Calculated properties

Q: What does HSE06, with the vacuum from r2SCAN+rVV10 give for Al1 B2 N3 (0001) (space group P-62m)?
A: The ionization energy (HSE06) is 5.76 eV and the EA (HSE06, most stable surface) is 1.76 eV.

Q: What does r2SCAN give for Cu9Al4 (space group P-43m)?
A: The net magnetization is 0.00 μB/atom.

Q: What does PBE give for Os2 Y1 (space group Fd-3m)?
A: The net magnetization is 0.00 μB/atom.

Experiment gives As1 I1 Se1 (P21/c) a volume of 30.09 Å³/atom (diffraction).
Task: estimate the vdW-DF3-opt2 result for As1 I1 Se1 (space group P63mc).
Answer: mean atomic volume 28.6 Å^3/atom

Q: What does HSE06 give for Bi2 I1 O4 Y1 (space group P4/mmm)?
A: The theoretical band-gap energy is 2.18 eV.

Task: estimate the HSE06 result for O6 Si2 Sn1 (space group C2/c).
Answer: theoretical band-gap energy 5.32 eV

Task: estimate the r2SCAN result for Cl1 O3 Sm1 Ti1 (space group C2/m).
Answer: E_f -3.39 eV per atom

Task: estimate the r2SCAN result for La1 Mg2 Si2 (space group P4/mmm).
Answer: E_f -0.53 eV per atom

Task: estimate the r2SCAN result for Ge1 Ni1 Pt1 (20-21) (space group P-62m) (NM calculation).
Answer: γ_surf 1.45 J/m2

Task: estimate the r2SCAN result for Ni2 Pd1 Sb3 Te1 (space group P3m1).
Answer: mass per unit volume 8.34 g cm⁻³, energy relative to competing phases 47 meV per atom, atomisation energy per atom 3.59 eV per atom and electronic density of states at the Fermi level N(E_F) 0.49 per eV per atom

Measurements on Cu1 Nd1 O2 (R-3m) find a volume of 16.99 Å³/atom (diffraction).
Q: What does r2SCAN give for Cu1 Nd1 O2 (space group P63/mmc)?
A: The mean atomic volume is 17.2 Å^3/atom.

Task: estimate the r2SCAN result for an interstitial helium atom (He_{i}) in Ti3AlC2 MAX phase.
Answer: binding energy of a single interstitial He atom -2.04 eV, lattice volume expansion due to a single helium interstitial 4.7 Å^3 and net spin moment change of the simulation cell after inserting one helium atom 0.00 μB